When InSe (R3m) is calculated with PBE+D3 (remark: doubtful: it includes the strain energy of another functional's geometry), the formation energy per atom is -0.55 eV/atom. When it is measured, the formation enthalpy is -118 kJ/mol (at 298 K). We ran MACE-MPA-0 (machine-learned potential) on HfGeSiN4 (I212121) (remark: doubtful: it relaxed to a cell whose proportions differ from the given one's by over 8%) and found that its formation energy per atom is -0.83 eV/atom. When rhombohedral GaTi₃O₆ (R3) is calculated with PBE (remark: doubtful: it includes the strain energy of another functional's geometry), the formation energy per atom is -2.54 eV/atom. We ran PBE+rVV10L on NbSeTe (P-3m1) (remark: doubtful: it includes the strain energy of another functional's geometry) and found that its formation energy per atom is -0.63 eV/atom. When rhombohedral Ti₃Hf₂CN₄ (R-3m) is calculated with r2SCAN+D3(BJ), the formation energy per atom is -1.80 eV/atom. We ran PBEsol on Sn2GeSiO8 (I-4) and found that its formation energy per atom is -1.92 eV/atom. We ran PBE on monoclinic AlGa₅Sb₃P₃ (Cm) and found that its formation energy per atom is -0.26 eV/atom. We ran PBE on rhombohedral Al₃Cu₂ (R-3m) and found that its formation energy per atom is -0.11 eV/atom. When orthorhombic Hg₂Cu₂AuNaI₈ (F222) is calculated with PBE, the formation energy per atom is -0.45 eV/atom. When triclinic PbHfGeSiO₈ (P-1) is calculated with LDA, the formation energy per atom is -2.39 eV/atom. We ran PBE on LiAlO2 (P41212) and found that its formation energy per atom is -2.76 eV/atom. Experimentally, it has a formation enthalpy of -1188.7 kJ/mol, or -3.0799 eV/atom (γ, 298.15 K, solution calorimetry). We ran r2SCAN on ilmenite NaBiO3 (R-3) and found that its formation energy per atom is -1.28 eV/atom.